Simulation summary

VHfN₂ [P4/mmm, no. 123], ferromagnetic order by DFT (r2SCAN) (remark: doubtful) → formation energy from the elements -1.65 eV per atom
WSeTe [P3̄m1, no. 164] by r2SCAN+rVV10 → formation energy from the elements -0.31 eV per atom
Na2CrFeF6 [C2/m] by DFT (PBE) → lattice parameter along the a axis 10.37 angstrom, b 3.211 angstrom, c lattice constant 7.497 angstrom, mass per unit volume 3.565 g/cc, average nearest-neighbor distance 2.125 angstrom, conventional-cell β 91.31 degrees
TlFeO3 [R-3c], -3% biaxial strain in the (10-10) plane by DFT (PBEsol) → total magnetic moment per atom 0.60 μ_B/atom
Pb3ZnS4 [R-3m] by PET-MAD-S 1.6 (machine-learned potential) → C11 63.91 GPa, C12 72.71 GPa, C13 50.71 GPa, C33 105.2 GPa, C44 27.39 GPa
ordered In₀.₇₅Al₀.₂₅Sb [Cm, no. 8], (010) biaxial strain, ε = +3% by DFT (r2SCAN) → lattice parameter along the a axis 30.82 angstrom, b 4.498 angstrom, c lattice constant 8.139 angstrom, mass per unit volume 5.073 g/cc, average nearest-neighbor distance 2.797 angstrom, minimum first-shell distance around Sb 2.741 angstrom
tetragonal silicon disulfide, using the GeS₂ cell parameters by GW (G₀W₀@PBE) → calculated band gap E_g 4.28 eV
InSb₃Se₂Te₄, 2D sheet, using the BiSb₃Se₂Te₄ cell parameters by DFT-LDA (remark: doubtful) → ionisation energy 5.26 eV
ordered Mg₀.₂₅Cd₀.₂₅Zn₀.₅S [Amm2, no. 38], (010) biaxial strain, ε = +2.4% by DFT (r2SCAN) → volume 22.3 Å³/atom
Ni₄Co₂FeMn [P4̄m2, no. 115] by PET-OMat-S (machine-learned potential) → G_Hill 85.69 GPa, isotropic Young's modulus in the Voigt–Reuss–Hill (VRH) scheme 221.0 GPa, C11 240.0 GPa, C12 136.1 GPa, C13 149.4 GPa, C33 225.1 GPa
D022 Pd₃Nb [I4/mmm, no. 139] by DFT (r2SCAN) → lattice parameter along the a axis 3.905 angstrom, c lattice constant 8.028 angstrom, mass per unit volume 11.18 g/cc, average nearest-neighbor distance 2.761 angstrom, minimum first-shell distance around Pd 2.761 angstrom, longest Pd bond length in the first coordination shell 2.800 angstrom [experiment: a = 3.895, c = 7.913 Å (D022)]
GeScInTe₄ [F222, no. 22] by DFT (PBE) → calculated band gap E_g 0.00 eV
TiNbBa₂O₆ [P4/mmm, no. 123] by PW91 → DOS within ~0.2 eV of E_F 0.203 states/eV per atom
Ba₂H₃NO₆ [P6̄2m, no. 189] by DFT-LDA → orientationally averaged effective hole mass (harmonic average) 1.376 m0
potassium hexafluoropalladate(IV) [Fm3̄m, no. 225] by SevenNet-0+D3(BJ) (machine-learned potential) → bulk modulus K 26 GPa
NiSi [Pmmn] by DFT (r2SCAN) → polycrystalline longitudinal sound velocity 6.755 km/s, polycrystalline transverse sound velocity 3.520 km/s, θ_D from the mean sound velocity 522.3 K [experiment: NiSi (Pnma): Debye temperature = 497 K (single crystal, calorimetric, T^3 term of the low-temperature specific heat)]